In experiments on Y2O3 (Ia-3), the volume is 14.91 Å³/atom (diffraction). With PET-OMat-S (machine-learned potential), we obtain for Y2O3 (space group Pbca) an atomic volume of 15 A^3/atom.
Calculations on lanthanum aluminum oxide (LaAlO) (space group P4/nmm) with MACE-MPA-0 (machine-learned potential) yield an atomic volume of 22 A^3/atom.
Calculations on the Cr-Mn-Ni compound CrMn$_{2}$Ni (space group Fm$\bar{3}$m) with DFT-r2SCAN (remark: doubtful) yield a lattice parameter a of 5.889 angstrom, a mass per unit volume of 7.174 g/cm^3 and a mean nearest-neighbor separation of 2.550 angstrom.
With DFT (LDA), we obtain for cobalt scandium oxide (CoSc$_{2}$O) (space group R$\bar{3}$m) (uniaxial [0001] strain of -3%, laterally clamped) a calculated VBM–CBM gap of 0.0 eV.
With MS-B86bl, we obtain for NbWMoS6 (space group P3m1) (+1.5% uniaxial strain along [11-20]) a calculated VBM–CBM gap of 0.0 eV.
Calculations on Y2CuAgSe4 (space group Pm) with PBE0-1/3 yield a calculated VBM–CBM gap of 3.5 eV.
Calculations on calcium selenide (CaSe$_{2}$) (space group C2/c) with mBJ yield a calculated VBM–CBM gap of 0.9 eV.
In experiments on LiGaS2 (Pna21), the volume is 20.01 Å³/atom (diffraction). With DFT-HSE06, we obtain for lithium thiogallate (space group I$\bar{4}$2d) an atomic volume of 20 A^3/atom.